Simulation summary

Formula & Symmetry & System & Method & Calculated bandgap [eV] & observed \\
\hline
ReO3-type tungstia & - & -1.5% biaxial strain in the (001) plane & PBEsol & 0.60 & WO3 (P21/c): band gap 2.8 eV (n-type) \\
hafnium(IV) oxide & - & free-standing 2D crystal & PBEsol & 4.83 & - \\
TlBiSe2 & R-3m & - & r2SCAN & 0.45 & - \\
germanous oxide & - & free-standing 2D crystal & PBEsol & 2.09 & - \\
B₂FeN₃ & R32, rhombohedral & spins ferromagnetic & LDA & 0.00 & - \\
NiSi₂Ta & P4/mmm, tetragonal & - & PBEsol & 0.00 & - \\
LaLuAl2O6 & I-42m & +3% biaxial strain in the (001) plane & PBEsol & 4.05 & - \\
alpha-aluminum orthoarsenate & - & - & rSCAN & 4.90 & - \\
lutetium orthoniobate & P2₁, monoclinic & - & SCAN & 3.14 & - \\
SSe₃Zn₄ & Cm, monoclinic & - & PBE0@PBE & 3.00 & - \\
Ga₃InSb₄ & P-4m2, tetragonal & - & PBE0 & 1.39 & Ga0.75In0.25Sb (alloy, F-43m): band gap 0.5 eV (polycrystal, 300 K, electrical and optical) \\
InGaAl8P10 & Cm & on the lattice of InGaAl8As10 & PBE & 1.53 & - \\
rutile germanium(IV) oxide & - & +2% biaxial strain in the (001) plane & HSE06@PBE & 2.82 & unstrained GeO2 (rutile, P42/mnm): band gap 4.68 eV (10 K, optical absorption) \\
F₆PdRb₂ & Fm-3m, cubic & -1% biaxial strain in the (001) plane & HSE06@PBE & 4.45 & - \\
C₄CrMoW₂ & Pmm2, orthorhombic & -1.5% biaxial strain in the (001) plane & LAK & 0.00 & - \\
Nb₃S₄Se₂ & - & free-standing 2D crystal & r2SCAN & 0.00 & - \\